ε-GaTe; r2SCAN meta-GGA; mean atomic volume 31.9 Å³ per atom [lab value: GaTe (C2/m): volume = 29.94 Å³/atom (diffraction)]
Sr2Zn5Si3 (P4mm, no. 99); r2SCAN meta-GGA; energy width of the hyperbolic regime 0.51 eV; chroma in the L*a*b* color space 5; L* 75.1; a* 2; CIE b* -5; smallest eigenvalue of the plasma frequency tensor 2.12 eV
Zr2Te3 (C2/m), (131) surface; r2SCAN meta-GGA; surface energy σ 0.42 J/m²
Y3C (Immm, no. 71); isotropic Eliashberg theory in r²SCAN; superconducting transition temperature from isotropic Eliashberg theory 4.1 K
Rh2TaGa (I4/mmm, no. 139); r2SCAN meta-GGA; mass per unit volume 12.93 g cm⁻³; energy above the convex hull of competing phases -49 meV atom⁻¹; cohesive energy (E_coh) 6.11 eV/atom; N(EF) 0.28 per eV per atom
Bi2TiO5 (Cmc21, no. 36); r2SCAN meta-GGA; aa component of the lattice thermal conductivity tensor at 300 K (BTE with r2SCAN force constants) 1.12 W/(m K); b-axis lattice thermal conductivity at 300 K from the Boltzmann transport equation with r2SCAN 1.31 W/(m K); c-axis phonon thermal conductivity κph at T = 300 K (Boltzmann transport equation, r²SCAN meta-GGA) 1.56 W/(m K); cutoff MFP giving half of the total lattice thermal conductivity at 300 K by the BTE with the r2SCAN meta-GGA 5.0 nm; mean κ_lat at 300 K with no phonon–isotope scattering (r2SCAN phonon BTE) 1.33 W/(m K); r2SCAN BTE 4ph share of heat-carrying phonon scattering at T = 300 K 20.7 %
Ga3SiCN3 (P3m1, no. 156); the Bethe-Salpeter equation for an X-ray absorption spectrum (on r²SCAN's bands); BSE absorption cross-section at the first C K-edge peak 2.50 Mb
InGaSeS2 (Cmc21); HSE06 hybrid DFT; computed minimum direct band gap 2.53 eV
Na2Ga7Ge (P-4m2, no. 115), (110) facet; r2SCAN meta-GGA; E_vac − EF 3.82 eV
HfTe2 (P-3m1, no. 164); vdW-DF3-opt2; mean atomic volume 29.6 Å³ per atom
Ca2Rh3In (R-3m); r²SCAN, from the Fermi surface; average plasma frequency 3.84 eV
MgAl7 (Fm-3m, no. 225); r2SCAN meta-GGA; ΔHf 0.01 eV/atom
zinc-blende CdS (F-43m, no. 216); r2SCAN meta-GGA; high-frequency dielectric constant ε∞ (r2SCAN) 5.49 [lab value: electronic permittivity = 5.27 (zincblende)]
Li2MnPt9 (P4/mmm, no. 123); r2SCAN meta-GGA; bulk elastic modulus 208 GPa
Ba2GeTe2Se2 (P21/m); r²SCAN+rVV10; mean atomic volume 33.9 Å³ per atom [lab value: volume = 33.13 Å³/atom (diffraction)]
HgZn2Se3 (Cc, no. 9); r2SCAN meta-GGA; mass per unit volume 6.35 g cm⁻³; energy above the convex hull of competing phases 11 meV atom⁻¹; cohesive energy (E_coh) 2.48 eV/atom
Rh4GeAs3 (Pm); r2SCAN meta-GGA; mass per unit volume 9.53 g cm⁻³; energy above the convex hull of competing phases 7 meV atom⁻¹; cohesive energy (E_coh) 4.85 eV/atom; N(EF) 0.40 per eV per atom
Ag7Cd (Fm-3m, no. 225); a learned potential, in random cells that it relaxed and DFT didn't; MLFF-predicted energy of ordering for MLFF-relaxed structures not relaxed in DFT 5 meV atom⁻¹
BaZn2O3 (Immm); DFT (PBEsol); net magnetization 0.00 μB/atom
Ca6TiO8 (Fm-3m, no. 225), temperature: 300, mass of: Ti, mass: 178.5; Boltzmann equation in the hybrid HSE06, with Ti's mass set to 178.5; average lattice thermal conductivity at 300 K from the Boltzmann transport equation (HSE06, mass of one element changed) 6.12 W/(m K); lattice thermal conductivity along the most conductive direction at 300 K from the Boltzmann transport equation (HSE06, atomic mass of one element changed) 6.12 W/(m K); HSE06 Boltzmann-transport lattice thermal conductivity κl along the poorest-conducting direction at 300 K after mass substitution on one element 6.12 W/(m K); κL,max/κL,min at 300 K (HSE06 phonon BTE, mass of one element altered) 1.00; directionally averaged lattice thermal conductivity of the isotopically pure crystal at 300 K from the Boltzmann transport equation using HSE06, with an altered atomic mass for one element 6.20 W/(m K); HSE06-BTE average phonon linewidth normalized by frequency at 300 K with mass substitution on one element 2.17 %
AgAlTe2 (I-42d, no. 122), temperature: 300; Boltzmann equation in PET-MAD, on a structure that the potential relaxed and DFT didn't; proportion of lattice thermal conductivity due to interband phonon tunnelling at 300 K (Boltzmann transport, machine-learned interatomic potential) 3.31 %; four-phonon scattering fraction for heat-carrying phonons at 300 K (BTE, MLIP) 22.7 %; mean free path above which phonons carry half of the heat at 300 K (Boltzmann transport, machine-learned potential) 82.5 nm; phonon thermal conductivity along a at 300 K from the BTE with MLIP force constants 2.39 W/(m K); κ_lat along the b axis at 300 K from the phonon Boltzmann equation with a machine-learned potential 2.39 W/(m K); lattice thermal conductivity along [001] at 300 K obtained by solving the BTE with MLIP force constants 2.24 W/(m K)
Sc5P4S (I4/m, no. 87); r2SCAN meta-GGA; mean atomic volume 18.6 Å³ per atom
CaCu5-type YCu5 (P6/mmm); r²SCAN, from the optical spectrum; ħω_p (Drude) 6.06 eV
Sc6Ni2N (P21/c, no. 14), (10-3) facet, without spin polarization; r2SCAN meta-GGA; E_vac − EF 3.44 eV
ordered K1.5Na0.5SO4 (P-3m1, no. 164); r²SCAN+rVV10; shear modulus 26 GPa; Young's modulus 65 GPa
CaGdO2 (R-3m, no. 166); Meep, on r²SCAN; extinction ratio of the wire grid at 365 nm 0.2 dB; WGP transmission T (λ = 365 nm) 63 %
Ga2GeTe (I-42d, no. 122); evGW0; computed E_gap 1.14 eV
Sc4SnS2 (Cmcm, no. 63); r2SCAN meta-GGA; ΔHf -1.48 eV/atom
Sc3AsTe2 (C2/m, no. 12); HSE06 with spin-orbit coupling; common logarithm of the number of conduction electrons per cubic centimetre at 300 K at the HSE06 level 21.46
Y2Rh9B6 (P6/mmm, no. 191); r2SCAN meta-GGA; ΔHf -0.70 eV/atom
Sc3SiC (P4/mbm, no. 127); Meep, on r²SCAN; extinction ratio of the wire grid at 365 nm 37.7 dB; WGP transmission T (λ = 365 nm) 63 %
Zr6Co16Ge7 (Fm-3m); r²SCAN+DMFT at 600 K with a fixed double counting (remark: with mostly assumed scattering); electronic contribution to the thermal conductivity of the paramagnetic phase at 600 K (DMFT) 8.8 W/(m K)